DFT results

Ti (space group Im-3m) by revPBE → volume 17.6 Å3/atom; vs experimental value: volume 17.68 Å³/atom (298 K, diffraction)